First-principles data

* NbPt$_3$ in Fmmm: PET-MAD-S 1.6 (machine-learned potential) volume 15.6 Å³ per atom [experimental value: NbPt3 (P21/m): volume 15.35 Å³/atom (diffraction)]
* PtCu$_2$Al in P4/mmm: BEEF-vdW volume 13.6 Å³ per atom
* Mo$_2$AlC in R$\bar{3}$m: r²SCAN volume 13.4 Å³ per atom
* alpha-NaAlO2 in R-3m: r²SCAN+D4 volume 9.3 Å³ per atom
* Y$_3$Au$_2$Zn in P4/mmm: GGA-PBEsol volume 22.2 Å³ per atom
* Ti$_3$AlC in Pm$\bar{3}$m: HSE volume 14.3 Å³ per atom
* CaGaAsO in P63mc: GGA-PBEsol volume 18.6 Å³ per atom
* Cu$_3$PSe$_4$ in P$\bar{4}$3m: GGA-PBEsol volume 20.1 Å³ per atom [experimental value: Cu3PSe4 (Pmn21): volume 20.45 Å³/atom (diffraction)]
* Ti3Sn in Pm-3m, -1.6% biaxial strain in the (001) plane: r²SCAN volume 17.8 Å³ per atom
* Hg2Zn4S5Se in R3m, +1% biaxial strain in the (0001) plane: PET-OMat-S (machine-learned potential) volume 23.2 Å³ per atom
* Sb$_2$S$_2$Te in R$\bar{3}$m, +1.5% (0001) biaxial strain: PET-OMAD-S+D3(BJ) (machine-learned potential) volume 25.0 Å³ per atom
* Sc3In2GaN6 in P3m1: PET-MAD-S 1.6+D3(BJ) (machine-learned potential) volume 14.1 Å³ per atom
* ZrSn$_2$S$_5$Se in P3m1, -0.8% (0001) biaxial strain: DFT-LDA volume 21.6 Å³ per atom
* V$_4$C$_2$As$_3$P in Pm: rVV10 volume 15.0 Å³ per atom
* CoGe$_2$ in Cmce, +1.5% (100) biaxial strain: DFT-LDA volume 13.9 Å³ per atom
* ScGe in Cmcm, +0.8% (001) biaxial strain: GGA-PBEsol volume 18.8 Å³ per atom